Computed values

PBEsol gives KAgTe (P4/nmm) a computed lowest direct bandgap of 0.725 eV.

PBE+D3 gives LiCuS (P42/mmc) a computed lowest direct bandgap of 0.680 eV.

rSCAN predicts that the cubic boron nitride(110) surface (7.6 Å thick film) has a computed lowest direct bandgap of 3.688 eV. In experiments on BN (hexagonal (layered), P63/mmc), the smallest direct gap is 6.42 eV (film, 300 K, photocurrent excitation spectroscopy).

LDA gives a sheet of PbBr2 (Cmce) (3 layers) a computed lowest direct bandgap of 2.445 eV. Experiment gives bulk PbBr2 (Pnma) a band gap of 4.23 eV (from exciton spectrum).

HSE06@PBE predicts that a sheet of 4H-SnS2 (P63mc) (1 layer) has a computed lowest direct bandgap of 2.666 eV. Experimentally, bulk SnS2 (CdI2 type (C6), P-3m1) has a smallest direct gap of 2.88 eV (direct transition, optical absorption).

PBE+D3(BJ) predicts that an isolated sheet of W2Mo2S7Se (Pm) (2-layer) has a computed lowest direct bandgap of 1.428 eV.

revPBE gives the monoclinic hafnia(010) surface (P21/c) (7.7 Å thick film) a computed lowest direct bandgap of 1.814 eV. Experiment gives bulk HfO2 (monoclinic, P21/c) a smallest direct gap of 5.61 eV (powder, 300 K, diffuse reflectance).

PBE predicts that the ilmenite cadmium metastannate(0001) surface (R-3) (9.9 Å thick film) has a computed lowest direct bandgap of 1.850 eV. In experiments on bulk CdSnO3 (ilmenite, R-3), the band gap is 3.07 eV.

HSE06@PBE predicts that niobium oxide diiodide (C2) has a computed lowest direct bandgap of 1.705 eV.

LDA predicts that the zinc-blende SiGe(110) surface (15.9 Å slab, dangling bonds saturated with H) has a computed lowest direct bandgap of 0.817 eV.

r2SCAN gives MgZn2Se3 (Imm2) a computed lowest direct bandgap of 2.299 eV.

LDA predicts that an isolated sheet of orthorhombic germanium monosulfide (Pnma) (2-layer) has a computed lowest direct bandgap of 1.281 eV. In the lab, bulk GeS (Pnma) shows a smallest direct gap of 1.59 eV (single crystal, 295 K, photoreflectance).